First-principles data

PtGeTe (space group No. 31) by r2SCAN+SOC => density of states within about 0.2 eV of the Fermi level 0.138 states/eV per atom
Ag2SiS3 (space group No. 36) by MACE-MPA-0 (machine-learned potential) (remark: without LO-TO splitting) => highest zone-center phonon 541 cm⁻¹
TaNbV4 (space group No. 216), constrained to the ZrNbV4 lattice by LDA (VWN) => density of states within about 0.2 eV of the Fermi level 1.675 states/eV per atom
LiTiRhPb (space group No. 216), under 10 GPa by DD-r2SCANH => calculated smallest direct gap 1.890 eV
K2CdSnS4 (space group No. 5), -0.8% uniaxial strain parallel to [010] by RS-DDH => calculated band gap 3.56 eV; vs experiment: unstrained K2CdSnS4 (monoclinic): band gap = 2.2 eV
rock salt cadmium sulphide by DFT-HSE06 => calculated band gap 1.23 eV; vs experiment: CdS (wurtzite, zincblende): band gap = 2.42 eV (300 K, direct)
MgGeP2 (space group I-42d) by DFT-PBEsol => calculated band gap 1.29 eV; vs experiment: MgGeP2 (sphalerite, F-43m): band gap = 2.0 eV
Mg2SSe (space group No. 122), biaxially strained by -3% in the (001) plane by TPSS => volume 24.3 Å³ per atom
Ti2NbSi2 (space group No. 127) by DFT-HSE06 => volume 15.2 Å³ per atom
Be3Zn5S5Se3 (space group No. 156) by PET-OMat-S+D3(BJ) (machine-learned potential) => shear modulus (Hill average) 35.45 GPa, Young's modulus (Hill average) 92.02 GPa, elastic constant C11 120.8 GPa, elastic constant C12 52.50 GPa, elastic constant C13 44.76 GPa, elastic constant C33 161.1 GPa
HfRuIrAl (space group F-43m), +2% uniaxial strain along [111], other dimensions held by HSEsol => calculated band gap 0.51 eV
PbCd4SeTe4 (space group No. 139) by rev-vdW-DF2 => formation energy -0.42 eV per atom
potassium niobium oxide (space group No. 99), -1.5% uniaxial strain parallel to [001] by PET-MAD-S 1.6 (machine-learned potential) => volume 13.0 Å³ per atom; vs experiment: unstrained KNbO3 (P4mm): volume = 12.98 Å³/atom (diffraction)
ZrMoGeS6 (space group No. 156) by r2SCAN+rVV10 => formation energy -0.94 eV per atom
WSn2SSe5 (space group No. 156) by rVV10 => lowest optical phonon at the zone centre (negative if imaginary) 19.79 cm⁻¹
AgLiCu2Br4 (space group No. 23), constrained to the KLiCu2Br4 lattice by DFT-HSE06 => calculated band gap 2.03 eV
CrFe2I6 (space group No. 12) by rVV10 (remark: without LO-TO splitting) => highest zone-center phonon 223 cm⁻¹
Mg2Ge2P3Bi (space group No. 5) by DFT-PBEsol => electron effective mass 0.15 electron masses
Sc2PbZrO6 (space group No. 146) by DFT-HSE06 => bulk modulus 154 GPa
rhodium aluminide (space group No. 131) by DFT-HSE06 => volume 13.9 Å³ per atom
Rh3In (space group No. 221), constrained to the Pt3In lattice by DFT-r2SCAN => density of states within about 0.2 eV of the Fermi level 1.144 states/eV per atom, mean Fermi velocity 3.036 10⁵ m/s, Drude plasma energy (mean over directions) 4.779 eV, resistivity times mean free path, ρλ (mean over directions) 8.734 10⁻¹⁶ Ω m²
ZrPt2S2Se4 (space group No. 156) by SCAN+rVV10 => formation energy -0.91 eV per atom
Ni4Al3Ge (space group No. 229) by DFT-PBEsol => bulk modulus 176 GPa
TiRuNiAl (space group No. 99) by DFT-r2SCAN => elastic constant C13 119.5 GPa, elastic constant C33 357.9 GPa, elastic constant C44 91.76 GPa, Poisson's ratio (Hill average) 0.284, longitudinal speed of sound in a polycrystal 6.760 km/s, transverse speed of sound in a polycrystal 3.715 km/s